Simulation summary

1. LaPdGa2Si [I4mm]: DFT (PBEsol) K<sub>0</sub> 99 GPa
2. GaAl<sub>3</sub>N<sub>3</sub>P [Amm2]: hybrid DFT (HSE06) theoretical direct gap E<sub>g</sub>,dir 0.319 eV, direction-averaged hole mass m<sub>h</sub> (harmonic mean) 0.328 m_e, G<sub>VRH</sub> 90.82 GPa, Hill-averaged Young's modulus 228.7 GPa, ν (Hill average) 0.259, Vickers hardness H<sub>V</sub> from an empirical formula 13.71 GPa
3. wolframite-type indium orthovanadate, under biaxial strain of -1.5% in the (100) plane: DFT (PBEsol) (remark: without LO-TO splitting) highest phonon wavenumber at q = 0 (without LO–TO splitting) 814 cm-1 [experimental value: unstrained InVO4 (Cmcm): highest zone-centre phonon = 918 cm⁻¹ (Raman)]
4. InGaBAlP<sub>4</sub> [Pm], -1.2% uniaxial strain parallel to [001]: DFT (r2SCAN) average volume per atom 19.2 Å³/atom
5. Mo<sub>2</sub>IrNiCu<sub>2</sub>Al<sub>2</sub> [P-4m2]: r2SCAN+rVV10 average DOS within approximately ±0.2 eV of the Fermi level 0.868 states/eV per atom
6. rock-salt titanium(IV) carbide [Fm-3m], uniaxial [001] strain of +1.5%, laterally clamped: GFN1-xTB (tight binding) ΔE vs. the undeformed cell 3.095 meV/atom, uniaxial stress (tension positive) 6.387 GPa
7. ordered In<sub>0.4</sub>Ga<sub>0.2</sub>Al<sub>0.4</sub>P [I-4m2], sheared by +1.5% between the [110] and [001] axes: DFT (r2SCAN) nearest-neighbor distance averaged over all atoms 2.409 Å, shortest bond length from Ga to its first coordination sphere 2.380 Å, maximum distance from Ga to its first-shell neighbors 2.391 Å
8. Ge5SSe2Te2 [I4mm]: DFT (PBEsol) lowest zone-center optical phonon frequency (negative if imaginary) -103.0 cm-1